DFT results

monoclinic ordered Hf0.5Zr0.5Se2 [No. 11] / LDA / average volume per atom 23.6 A^3/atom
orthorhombic ordered YAlGe0.5Si0.5 [No. 38] / SevenNet-0 (machine-learned potential) / average volume per atom 20.2 A^3/atom
hexagonal TiSiC2 [No. 186] / PBEsol / average volume per atom 11.5 A^3/atom
rhombohedral cobalt metastannate [No. 148] / PET-OMat-S (machine-learned potential) / average volume per atom 11.8 A^3/atom
monoclinic Sc3In2AlN6 [No. 10] / PET-OMat-S+D3(BJ) (machine-learned potential) / average volume per atom 11.2 A^3/atom
hexagonal-diamond germanium [No. 194] / SevenNet-l3i5+D3(BJ) (machine-learned potential) / average volume per atom 23.1 A^3/atom; vs experiment: Ge (Fd-3m): volume 22.63 Å³/atom (298 K, diffraction)
cubic ordered KTa0.5Nb0.5O3 [No. 225] / PBE / average volume per atom 13.0 A^3/atom
tetragonal aluminum arsenate [No. 82] / MACE-MPA-0 (machine-learned potential) / average volume per atom 17.6 A^3/atom; vs experiment: AlAsO4 (P3121): volume 13.68 Å³/atom (diffraction)
monoclinic Ti2N2O [No. 9] / MACE-MPA-0 (machine-learned potential) / average volume per atom 10.7 A^3/atom
orthorhombic Pt4Ni2CuAgAl8 [No. 44] / PBE / average volume per atom 14.1 A^3/atom
Nb2TiVO8 [Cm] / LDA / average volume per atom 12.3 A^3/atom
W [Im-3m] / EAM (force field) / average volume per atom 15.9 A^3/atom; vs experiment: volume 15.85 Å³/atom (diffraction)
CuPt-ordered In0.5Ga0.5Sb / PBE / average volume per atom 33.3 A^3/atom
orthorhombic Ti5NiBSi2 [No. 38] / PBEsol / average volume per atom 13.5 A^3/atom
orthorhombic MnFeCo [No. 42] / PBEsol / average volume per atom 10.7 A^3/atom
Si2Ge5C [P-42m] / GFN1-xTB (tight binding) / average volume per atom 20.8 A^3/atom
B2 cesium chloride / r2SCAN / average volume per atom 35.5 A^3/atom; vs experiment: volume 35.04 Å³/atom (diffraction)
tetragonal LaCoSi [No. 129] / r2SCAN / average volume per atom 20.1 A^3/atom
trigonal ordered GaTe0.5Se0.5 [No. 156] / PET-OMat-S+D3(BJ) (machine-learned potential) / average volume per atom 27.1 A^3/atom
Li2O [Fm-3m] / PBE / average volume per atom 8.3 A^3/atom; vs experiment: volume 8.26 Å³/atom (diffraction)
cubic BaSrZnTeO6 [No. 216] / PBEsol+U / average volume per atom 12.7 A^3/atom
cubic perovskite barium titanate / LDA / average volume per atom 12.3 A^3/atom; vs experiment: volume 12.89 Å³/atom (diffraction)
monoclinic KH2N [P21/m] / MACE-MPA-0+D3(BJ) (machine-learned potential) / average volume per atom 13.1 A^3/atom; vs experiment: volume 13.86 Å³/atom (diffraction)
orthorhombic ordered Zr0.25Ti0.75S2 [No. 65] / PBEsol / average volume per atom 19.9 A^3/atom
hexagonal AlBNP [No. 187] / PBE+D3(BJ) / average volume per atom 14.1 A^3/atom
orthorhombic ordered In0.5Ga0.5P0.5As0.5 [No. 25] / rev-vdW-DF2 / average volume per atom 25.1 A^3/atom
cubic ordered Zr0.75Ti0.25PdSn [No. 215] / r2SCAN / average volume per atom 21.0 A^3/atom
orthorhombic germanium dioxide [No. 20] / r2SCAN+rVV10 / average volume per atom 15.6 A^3/atom; vs experiment: GeO2 (P42/mnm): volume 9.20 Å³/atom (diffraction)
rhombohedral GaAlO3 [No. 155] / vdW-DF-cx / average volume per atom 9.3 A^3/atom
rhombohedral ordered In0.2Ga0.8As [No. 160] / PBE / average volume per atom 24.9 A^3/atom
A15 Ta3Sb / r2SCAN / average volume per atom 18.4 A^3/atom; vs experiment: volume 18.24 Å³/atom (diffraction)
monoclinic La4N3F3 [No. 10] / PET-MAD-S 1.6 (machine-learned potential) / average volume per atom 17.5 A^3/atom